{"compound": "Ag2MgSiO4", "space_group": "I-4", "system": "at 4 GPa", "method": "TASK", "remark": "doubtful", "direction-averaged hole mass mh (harmonic mean) [m0]": 2.451}
{"compound": "C4H8N10O8", "space_group": "P-1", "system": "at 3 GPa", "method": "r2SCAN+D3(BJ)", "atomic volume [Å³/atom]": 8, "observed": "C4H8N10O8 (P-1) at ambient pressure: volume = 9.79 Å³/atom (296 K, diffraction)"}
{"compound": "In3Te4", "space_group": "R-3m", "system": "+4.5% shear strain between [11-20] and [0001]", "method": "r2SCAN+D3(BJ)", "nearest-neighbor distance averaged over all atoms [Å]": 2.919, "shortest bond length from Te to its first coordination sphere [Å]": 2.854, "maximum first-shell Te–neighbour separation r_max [Å]": 3.256}
{"compound": "FeGa3", "space_group": "P4_2/mnm", "method": "DFT-PBEsol", "effective mass of electrons [m0]": 0.89}